* CdTe: MS2 volume per atom 34.6 Å³ per atom; vs experiment: volume = 34.01 Å³/atom (diffraction)
* Ta2NbC3 (P4/nmm): GGA-PBEsol incompressibility 335 GPa
* Sr2CaPbTe4 (P2/m), +1.5% uniaxial strain along [001], other dimensions held: RS-DDH calculated direct gap Eg,dir 2.934 eV
* triclinic AgAl2C2Cl8CuO2 (P1), +1.5% uniaxial strain parallel to [010]: HSE06+D3(BJ) calculated direct gap Eg,dir 5.464 eV
* orthorhombic La3Ni2 (Fmmm): GGA-PBEsol volume per atom 24.2 Å³ per atom
* orthorhombic O4Pb3Zn (Pmm2): HSE calculated direct gap Eg,dir 3.180 eV, harmonic mean of the directional hole effective masses 1.314 mₑ
* monoclinic La6P2S3Se (C2): r²SCAN volume per atom 26.8 Å³ per atom
* FeB-type SiTi (Pnma), biaxial ε∥ = -0.8%, (100) plane: PET-MAD-S 1.6 (machine-learned potential) lowest optical phonon frequency at Γ (imaginary shown as negative) 165.5 cm-1
* tetragonal Au2HgSiTe4 (I-42m): PET-MAD-S 1.6 (machine-learned potential) lowest optical phonon frequency at Γ (imaginary shown as negative) 13.89 cm-1
* trigonal Al2Mg2S3Te2 (P-3m1), -2.4% equibiaxial strain in (0001), other strain components zero: optB86b-vdW calculated VBM–CBM gap 1.83 eV
* trigonal Al2Ru7 (P-3m1): WC density of states within about 0.2 eV of the Fermi energy 0.942 states/eV per atom, DOS spin polarization near EF -15.05 %, max. atomic spin moment ms 0.973 Bohr magnetons
* trigonal Pb3S4Se2Sn3 (P3m1): PET-OMat-S (machine-learned potential) volume per atom 27.0 Å³ per atom
* GaAl2As3 (Imm2): GGA-PBEsol volume per atom 23.0 Å³ per atom
* YCuAl5 (P4/mmm): GGA-PBEsol elastic constant C33 157.2 GPa, elastic constant C44 33.12 GPa, polycrystalline Poisson's ratio ν (Hill average) 0.269, longitudinal sound speed in the polycrystalline material 6.153 km/s, vt (polycrystal) 3.458 km/s, Debye temperature derived from elastic moduli 441.2 K
* SrAlSiO4F (C2/c): r2SCAN+D3(BJ)-ATM average electron effective mass 0.45 mₑ
* monoclinic K2PbTe4Zr (P2/m): rSCAN calculated VBM–CBM gap 0.43 eV
* rhombohedral Ag3AuCa2 (R-3m), at the lattice parameters of Ca2Pd3Au: r²SCAN (remark: without LO-TO splitting) top zone-centre optical mode 252 cm-1
* anatase (O2Ti), +1.5% uniaxial strain parallel to [110]: GFN1-xTB (tight binding) volume per atom 10.2 Å³ per atom; vs experiment: unstrained O2Ti (I41/amd): volume = 11.17 Å³/atom (diffraction)
* monoclinic Ca4Cl5P (C2/m), uniaxial [100] strain of +2%, laterally clamped: r²SCAN strain energy 2.251 meV atom⁻¹, uniaxial tensile stress (negative in compression) 1.260 GPa
* orthorhombic MoSiW2 (Ama2): GGA-PBEsol lowest optical phonon frequency at Γ (imaginary shown as negative) 111.9 cm-1, electron-phonon coupling constant λ 0.418, electronic mean free path at T = 300 K 7.629 nm
* rock-salt AlN, +0.8% uniaxial strain parallel to [111]: PET-OMAD-S (machine-learned potential) strain energy 1.032 meV atom⁻¹, uniaxial tensile stress (negative in compression) 5.022 GPa
* hexagonal Ru2Ti (P-6m2): r²SCAN density of states within about 0.2 eV of the Fermi energy 1.141 states/eV per atom, direction-averaged Drude plasma frequency 4.718 eV, ab-plane unscreened plasma frequency 5.482 eV, c-axis unscreened plasma energy 2.587 eV, direction-averaged ρλ 9.277 10⁻¹⁶ Ω m², in-plane ρλ product 7.553 10⁻¹⁶ Ω m²
* monoclinic CdMg4S6Zn (C2/m), under an applied pressure of 15 GPa: PET-OMAD-S (machine-learned potential) volume per atom 15.2 Å³ per atom
* La3GaC (Pm-3m): optPBE-vdW polycrystalline Poisson's ratio ν (Hill average) 0.244, longitudinal sound speed in the polycrystalline material 4.171 km/s, vt (polycrystal) 2.427 km/s, Debye temperature derived from elastic moduli 263.9 K
* NaCl-type SeSn, uniaxial [110] strain of +2.4%, laterally clamped: PET-OMAD-S (machine-learned potential) strain energy 3.768 meV atom⁻¹, uniaxial tensile stress (negative in compression) 1.825 GPa
* Al4NP2As (P-4m2): HSE calculated VBM–CBM gap 1.68 eV
* rhombohedral CuGaLaNi (R3m), +3% uniaxial strain parallel to [1-100]: HSE03 density of states within about 0.2 eV of the Fermi energy 0.636 states/eV per atom, avg. Fermi velocity vF 4.303 10⁵ m/s, strain energy 4.281 meV atom⁻¹, uniaxial tensile stress (negative in compression) 2.508 GPa
* cubic CuPdSc2 (Fm-3m): HSE lowest optical phonon frequency at Γ (imaginary shown as negative) 76.42 cm-1
* HfIrPtNi (Pmmm): LDA density of states within about 0.2 eV of the Fermi energy 0.769 states/eV per atom, avg. Fermi velocity vF 2.956 10⁵ m/s, max. atomic spin moment ms 0.000 Bohr magnetons
* monoclinic O2Si (C2), +0.75% uniaxial strain parallel to [100]: EV93 calculated VBM–CBM gap 5.74 eV; vs experiment: unstrained O2Si (quartz, P3121): band gap = 9.0 eV (approximate)
* rhombohedral Hf3N8Si3 (R-3m): r²SCAN harmonic mean of the directional hole effective masses 0.652 mₑ
* hexagonal AuBa2P2Pd (P-6m2): LDA (remark: doubtful: it includes the strain energy of another functional's geometry) formation enthalpy -0.98 eV atom⁻¹